Simulation summary

At the MS-PBEl level, hexagonal Sc2GeTe(11-20) surface in P63/mmc, #194 (4.0 Å thick film) shows an electron affinity of 4.29 eV.
At the HISS level, the (001) surface of K2HgTe2 in C2/m (8.4 Å film) shows an electron affinity of 1.85 eV.
At the WC level, a (10-10)-oriented slab of magnesium cadmium zinc sulfide MgCd3Zn2S6 (~12 Å thick ({11-20} of the parent hexagonal lattice), outermost S replaced by Te) shows an electron affinity of 3.85 eV.
At the r2SCAN level, tetragonal Hg2Zn3S4Se(100) surface in I-4m2, #119 (3.9 Å thick film) shows an electron affinity of 3.81 eV.
At the r2SCAN level, orthorhombic zirconium selenide ZrSe2(100) surface in Pca21, #29 (13.3 Å thick film) shows an electron affinity of 3.22 eV. Measurements on ZrSe2 (P-3m1) find an electron affinity of 5.02 eV ((001) face, photoemission threshold minus known band gap).
At the HSE06 level, trigonal K2Pb2AsSb(11-20) surface in P3m1, #156 (8.8 Å thick film) shows an electron affinity of 2.33 eV.
According to r2SCAN, orthorhombic aluminum vanadium oxide AlVO4(110) surface in Cmcm, #63 (9.1 Å thick film) has an electron affinity of 6.66 eV.
According to r2SCAN+D3(BJ), tetragonal Ca2AsH(100) surface in P4/nmm, #129 (8.7 Å thick film) has an electron affinity of 1.40 eV.
At the HSE06 level, monoclinic potassium gadolinium palladium oxide KGdPdO3(100) surface in C2/m, #12 (18.8 Å thick film) shows an electron affinity of 1.78 eV.
According to r2SCAN+rVV10, a sheet of MoO2Cl2 in Pmc21 (2 layers) has an electron affinity of 5.92 eV.
According to r2SCAN+rVV10, a sheet of BaPb2C2O6F2 in R-3m (3 layers) has an electron affinity of 1.01 eV.
At the HISS level, the (100) surface of Ba2ZnAsSb in P21/m (14.9 Å film) shows an electron affinity of 2.33 eV.
At the LDA level, monoclinic Cd2OS(010) surface in Cm, #8 (5.8 Å thick film) shows an electron affinity of 4.75 eV.
According to r2SCAN, hexagonal LuTeH(11-20) surface in P-6m2, #187 (7.7 Å thick film) has an electron affinity of 3.38 eV.
According to PBEsol, hexagonal sodium lithium oxide NaLiO2(11-20) surface in P63/mmc, #194 (6.6 Å thick film) has an electron affinity of 1.81 eV.
At the r2SCAN+D3(BJ) level, a sheet of Hf3S4Se2 in P31m (3 layers) (remark: doubtful) shows an electron affinity of 5.02 eV.